Simulation summary

We ran r2SCAN+D3(BJ)-ATM on the lithium gallium selenide LiGaSe₂ [I4̄2d] and found that its computed Eg (direct) is 2.762 eV. When LiGaSe2 (I-42d) is measured, the band gap is 3.4 eV (powder, optical band gap).
When the cesium vanadium selenide CsVSe₃ [C222₁] is calculated with r2SCAN+SOC (remark: doubtful: it includes the strain energy of another functional's geometry), the E_form is -1.03 eV/atom.
We ran DFT-LDA on the barium magnesium zinc oxide Ba₆MgZnO₈ [R32] and found that its computed Eg (direct) is 2.018 eV.
We ran DFT (r2SCAN) on intermetallic Zr₃Ag [Pm3̄n] and found that its DOS within ~0.2 eV of EF is 1.224 states/eV per atom.